DFT results

We ran GGA-PBE on LaAlSi2 (P-3m1) and found that its V/N is 21.8 A^3/atom. Measurements on it find a volume of 21.80 Å³/atom (diffraction).
When SrBiO2Cl (Cmcm) is calculated with r2SCAN+rVV10, the V/N is 19.6 A^3/atom.
We ran GGA-PBE on MgZrCu2Sn2 (I-42d) and found that its V/N is 20.3 A^3/atom.
When YAlSe3 (Pnma) is calculated with r2SCAN+rVV10, the V/N is 28.6 A^3/atom.
We ran r2SCAN+rVV10 on ThCr2Si2-type SrPd2Sb2 and found that its V/N is 23.4 A^3/atom.
We ran r²SCAN on MoOsIr (P2_1/m) and found that its V/N is 14.5 A^3/atom.
We ran r2SCAN+U on SrLaCuFeO5 (Pmmm) and found that its V/N is 12.8 A^3/atom.
When Li3Rh4Ga (Im-3m) is calculated with r²SCAN, the V/N is 12.5 A^3/atom.